Simulation summary

Q: What does PBEsol give for CdO₅Sr₄ (space group I4/mmm, tetragonal)?
A: The volume is 16.0 Å³ per atom.

When HgS (F-43m) is measured, a = 5.85 Å (zincblende, 300 K) and the density is 7.73 g/cm³ (β (black), powder).
Task: estimate the r²SCAN result for beta-HgS (space group F4̄3m, cubic).
Answer: lattice constant a 5.928 Å, density 7.416 g/cm³, mean distance to the nearest neighbour 2.567 Å, shortest distance from Hg to its first shell of neighbours 2.567 Å and longest distance from Hg to its first shell of neighbours 2.567 Å

Task: estimate the r²SCAN result for HfPt₄Ta (space group Pmmm, orthorhombic).
Answer: density of states within about 0.2 eV of the Fermi level 0.274 states/eV per atom, shear modulus (Hill average) 81.33 GPa, Young's modulus (Hill average) 219.1 GPa, Poisson's ratio (Hill average) 0.347, longitudinal speed of sound in a polycrystal 4.278 km/s and transverse speed of sound in a polycrystal 2.070 km/s

Task: estimate the r²SCAN result for BiLaNa₂S₃Te (space group Pm, monoclinic).
Answer: formation energy -1.42 eV per atom

Experiment gives S2Si (bulk chain structure of edge-sharing tetrahedra, Ibam) at ambient pressure a highest zone-centre phonon of 630 cm⁻¹ (Raman).
Task: estimate the r²SCAN result for S₂Si (space group P3₂21, trigonal) (external pressure of 3 GPa) (remark: without LO-TO splitting).
Answer: highest zone-center phonon 561 cm⁻¹

Q: What does HSE06+D3 give for SiHF3 (space group Cmc21) (at 3 GPa)?
A: The lowest optical phonon at the zone centre (negative if imaginary) is 60.48 cm⁻¹.

Task: estimate the HSE06 result for CNNaO (space group R3̄, rhombohedral) (using the AgNCO cell parameters).
Answer: computed smallest direct gap 6.408 eV

Task: estimate the LDA+SOC result for Ba₂GePd (space group Amm2, orthorhombic).
Answer: density of states within about 0.2 eV of the Fermi level 0.559 states/eV per atom and mean Fermi velocity 3.093 10⁵ m/s